With PBEsol, we obtain for a Pt dopant on an Al site (Pt_Al) in 2H-CuAlO₂ [P6₃/mmc] (doped with 25% platinum) a theoretical largest spacing between adjacent energy levels near the Fermi level of 0.592 eV and a theoretical E_gap (HOMO-LUMO) of 0.000 eV. With HISS, we obtain for S substituting for Br (site 1 of 2) in Tl2PdFBr3 [Amm2] (1 in 12) (remark: doubtful) a theoretical largest spacing between adjacent energy levels near the Fermi level of 0.977 eV. Calculations on a Pb dopant on an Al site (Pb_Al) (5-fold site) in andalusite (Al₂SiO₅) (1-in-8 replacement) with mBEEF yield a theoretical largest spacing between adjacent energy levels near the Fermi level of 2.753 eV and a theoretical E_gap (HOMO-LUMO) of 0.187 eV. When undoped Al2SiO5 (andalusite, Pnnm) is measured, the band gap is 9.2 eV (300 K, normal-incidence specular reflectance). With r²SCAN, we obtain for a neutral missing Al atom (v_Al) (site 2 of 4) in Al₈PAs₇ [R3] (64 atoms/cell) a theoretical largest spacing between adjacent energy levels near the Fermi level of 0.701 eV and a theoretical E_gap (HOMO-LUMO) of 0.000 eV. Calculations on Au substituting for B (site 1 of 2) in BN [P-6m2] (12.5% Au) with DSH yield a theoretical largest spacing between adjacent energy levels near the Fermi level of 1.778 eV and a theoretical E_gap (HOMO-LUMO) of 0.000 eV. Measurements on undoped BN (P-6m2) find an optical gap of 6.04 eV (deep-UV cryogenic micro-photoluminescence of the exciton). With B3LYP, we obtain for Ga₂BP₃ [Cm] a theoretical largest spacing between adjacent energy levels near the Fermi level of 2.030 eV and a theoretical E_gap (HOMO-LUMO) of 2.030 eV. With DD-r2SCANH, we obtain for a neutral O vacancy (next to 1 Al, 1 In and 1 Zn) in ZnInAlO4 [Cmcm] (28-atom cell) a theoretical largest spacing between adjacent energy levels near the Fermi level of 3.801 eV and a theoretical E_gap (HOMO-LUMO) of 3.801 eV. With r²SCAN, we obtain for Ag₂HgSiSSe₃ [Cm] a theoretical largest spacing between adjacent energy levels near the Fermi level of 0.519 eV and a theoretical E_gap (HOMO-LUMO) of 0.519 eV. Calculations on Cs2Fe2TeI7 [P1] (middle pair) with r2SCANh (remark: not the ground state; doubtful: the run may have ended in a false, metastable or unconverged electronic or spin state) yield a theoretical largest spacing between adjacent energy levels near the Fermi level of 0.811 eV, a theoretical E_gap (HOMO-LUMO) of 0.811 eV, a net spin magnetic moment per cell of 18 Bohr magnetons and a highest spin moment of any atom of 3.849 Bohr magnetons. Calculations on neutral Mn on the Li site (Mn_Li) in LiMnPO₅ [P1̄] (32 atoms/cell) with GW (G0W0@r2SCAN) yield a theoretical largest spacing between adjacent energy levels near the Fermi level of 1.935 eV and a theoretical E_gap (HOMO-LUMO) of 1.935 eV. With HSE06, we obtain for N substituting for S (site 5 of 6) in Cd3HgZn2S6 [P3m1] (1 in 18) a theoretical largest spacing between adjacent energy levels near the Fermi level of 1.795 eV and a theoretical E_gap (HOMO-LUMO) of 0.000 eV. With HSE06, we obtain for a C dopant on a N site (C_N) (site 3 of 8) in InAlN₂ [Pm] (1-in-16 replacement) (remark: doubtful) a theoretical largest spacing between adjacent energy levels near the Fermi level of 1.076 eV. Experimentally, Al0.5In0.5N (alloy, wurtzite, P63mc) has an optical gap of 2.56 eV (film, sputtered on sapphire, degenerate n-type 10^20-10^21 cm-3, Burstein-Moss shifted). Calculations on SrVSi₂O₇ [P2₁/m] with CAM-B3LYP yield a theoretical largest spacing between adjacent energy levels near the Fermi level of 7.819 eV, a theoretical E_gap (HOMO-LUMO) of 7.819 eV and a highest spin moment of any atom of 0.789 Bohr magnetons. Calculations on a Fe dopant on a P site (Fe_P) in Cu₃PS₄ [Pmn2₁] (1-in-4 replacement) with PBEsol (remark: doubtful) yield a theoretical largest spacing between adjacent energy levels near the Fermi level of 0.231 eV. With optB88-vdW, we obtain for a Sb dopant on a Se site (Sb_Se) (next to 3 Mg and 3 Pb) in MgPb₃Se₂Te₂ [R3m] (1-in-8 replacement) a theoretical largest spacing between adjacent energy levels near the Fermi level of 0.502 eV and a theoretical E_gap (HOMO-LUMO) of 0.000 eV. Calculations on a Cl dopant on a Se site (Cl_Se) in MoSSe [Pnnm] (1-in-8 replacement) with HSE06+D3(BJ) (remark: doubtful: a missing or small moment may come from starting with too little spin, or none) yield a theoretical largest spacing between adjacent energy levels near the Fermi level of 0.920 eV. In the lab, MoSSe (P3m1) shows an optical gap of 1.78 eV (film, 1 layer, 0 K, photoluminescence of the neutral exciton). Calculations on a Li dopant on an Ag site (Li_Ag) in chalcopyrite AgAlTe₂ (1-in-8 replacement) with HSE06 yield a theoretical largest spacing between adjacent energy levels near the Fermi level of 2.231 eV and a theoretical E_gap (HOMO-LUMO) of 2.231 eV. As measured, undoped AgAlTe2 (chalcopyrite, I-42d) has a band gap of 2.27 eV (direct). With HSE06, we obtain for a neutral missing O atom (v_O) in KGeO₆I [P312] (27 atoms/cell) a theoretical largest spacing between adjacent energy levels near the Fermi level of 3.776 eV and a theoretical E_gap (HOMO-LUMO) of 3.776 eV. With M05-2X, we obtain for In₄GaBAs₆ [P1] a theoretical largest spacing between adjacent energy levels near the Fermi level of 2.631 eV and a theoretical E_gap (HOMO-LUMO) of 2.631 eV. Calculations on a Co dopant on a Ge site (Co_Ge) in α-GeSe [Pnma] (1-in-16 replacement) with GW (G0W0@r2SCAN) yield a theoretical largest spacing between adjacent energy levels near the Fermi level of 1.364 eV and a theoretical E_gap (HOMO-LUMO) of 1.364 eV. Experiment gives undoped GeSe (orthorhombic, Pnma) a band gap of 1.16 eV. Calculations on neutral C on the Ni site (C_Ni) in NiCN₂ [Cmcm] (32 atoms/cell) with HSE06 (remark: doubtful: the run may have ended in a false, metastable or unconverged electronic or spin state) yield a theoretical largest spacing between adjacent energy levels near the Fermi level of 1.663 eV, a theoretical E_gap (HOMO-LUMO) of 1.663 eV and a net spin magnetic moment per cell of 0.000 Bohr magnetons. Calculations on neutral H at an interstitial site (Hᵢ) in Al₃PO₇ [R3m] (33 atoms/cell) with HSE06 yield a theoretical largest spacing between adjacent energy levels near the Fermi level of 6.932 eV and a theoretical E_gap (HOMO-LUMO) of 0.000 eV. Calculations on neutral Li on the Tl site (Li_Tl) in Na₂LiTlCl₆ [R3] (40 atoms/cell) with AM05 yield a theoretical largest spacing between adjacent energy levels near the Fermi level of 3.383 eV and a theoretical E_gap (HOMO-LUMO) of 1.246 eV. Calculations on neutral P on the As site (P_As) (site 1 of 3) in Ga₆PAs₅ [R3] (24 atoms/cell) with TASK yield a theoretical largest spacing between adjacent energy levels near the Fermi level of 1.685 eV and a theoretical E_gap (HOMO-LUMO) of 1.685 eV. With r2SCANh, we obtain for BaIn₂Te₄ [Cccm] a theoretical largest spacing between adjacent energy levels near the Fermi level of 1.801 eV and a theoretical E_gap (HOMO-LUMO) of 1.801 eV. Calculations on Cd substituting for Al (site 2 of 3) in InGaAl3P5 [P1] (1 in 12) with HSE06 yield a theoretical largest spacing between adjacent energy levels near the Fermi level of 2.057 eV and a theoretical E_gap (HOMO-LUMO) of 0.000 eV. Calculations on a Pd dopant on a Mg site (Pd_Mg) in chalcopyrite MgSiAs₂ (1-in-16 replacement) with HSE06 (remark: doubtful) yield a theoretical largest spacing between adjacent energy levels near the Fermi level of 1.064 eV. In experiments on undoped MgSiAs2 (I-42d), the band gap is 1.83 eV. With HSE06+D3(BJ), we obtain for a Cl dopant on a Se site (Cl_Se) (site 2 of 4) in InGaSe₂ [P6̄m2] (1-in-24 replacement) (remark: doubtful) a theoretical largest spacing between adjacent energy levels near the Fermi level of 1.010 eV. With r2SCAN+rVV10, we obtain for a Ru dopant on an In site (Ru_In) in In₂Si₂O₇ [C2/m] (1-in-6 replacement) (remark: doubtful) a theoretical largest spacing between adjacent energy levels near the Fermi level of 1.202 eV. With HSE06+D3(BJ), we obtain for neutral Br on the I site (Br_I) in AcBr₂I [Cmcm] (24 atoms/cell) a theoretical largest spacing between adjacent energy levels near the Fermi level of 3.870 eV and a theoretical E_gap (HOMO-LUMO) of 3.870 eV. Calculations on TlMnAsI₆ [P312] with PBE0 yield a theoretical largest spacing between adjacent energy levels near the Fermi level of 3.117 eV, a theoretical E_gap (HOMO-LUMO) of 3.117 eV and a highest spin moment of any atom of 4.534 Bohr magnetons. With HSE06, we obtain for neutral Fe on the Li site (Fe_Li) in LiAc₂FeO₆ [Fm3̄m] (40 atoms/cell) (remark: not the ground state) a theoretical largest spacing between adjacent energy levels near the Fermi level of 0.683 eV, a theoretical E_gap (HOMO-LUMO) of 0.000 eV, a net spin magnetic moment per cell of 19 Bohr magnetons and a highest spin moment of any atom of 3.784 Bohr magnetons.